DFT results

| Crystal | Space group | System | Theory | Remark | Computed Eg^dir [eV] | experiment |
|---|---|---|---|---|---|---|
| Al5P4As | I-4 | (100) surface, 4.4 Å film | PBE+D3(BJ) | - | 0.450 | - |
| Li2ClF(110) | P4/mmm | slab thickness = 4.8 Å | PBEsol+D3(BJ) | doubtful: the cells may differ in a second way, such as a distortion that only some of them made, so their differences needn't come from the stated change | 7.157 | - |
| zinc-blende GaP | F-43m | (110) surface, 5.8 Å film | HSE06@PBE | - | 1.556 | bulk GaP (F-43m): smallest direct gap = 2.78 eV (298 K, at zone centre) |
| orthorhombic cadmium metastannate | - | - | DFT (PBE) | - | 0.902 | optical gap = 3.0 eV (at an unstated temperature) |
| zinc-blende GaN | F-43m | (110) surface, 4.8 Å film | DFT (PBE) | - | 1.743 | bulk GaN (zincblende, F-43m): band gap = 3.3 eV (direct) |
| Ta2O5 | Cmmm | (010) surface, 6.6 Å film | RPBE | - | 2.854 | bulk Ta2O5 (Amm2): band gap = 4.0 eV (powder, diffuse reflectance) |
| B20 RuGe | P213 | - | DFT (LDA) | doubtful: the gap is so narrow that the bands may be crossed or inverted | 0.233 | band gap = 0.15 eV (B20 cubic, ceramic, electrical resistivity) |
| PbZnS2 | Cm | (010) surface, 3.8 Å film | PBE0@PBE | doubtful: the cells may differ in a second way, such as a distortion that only some of them made, so their differences needn't come from the stated change | 4.241 | - |
| AlNbN2Br2 | Pm | 2D form, thickness 1 layer | RPBE | - | 1.991 | - |
| Hf2Sn2S3Se5 | Cm | 2D form, 2L | r2SCAN+rVV10 | - | 1.568 | - |
| In3Se2S | Cm | 2D form, 2L | PBE0@PBE | - | 2.477 | - |
| tetragonal SrHfO3 | I4/mcm | (100) surface, 11.4 Å film | vdW-DF-C09 | - | 4.033 | SrHfO3 (Pnma): band gap = 6.1 eV (film, spectroscopic ellipsometry) |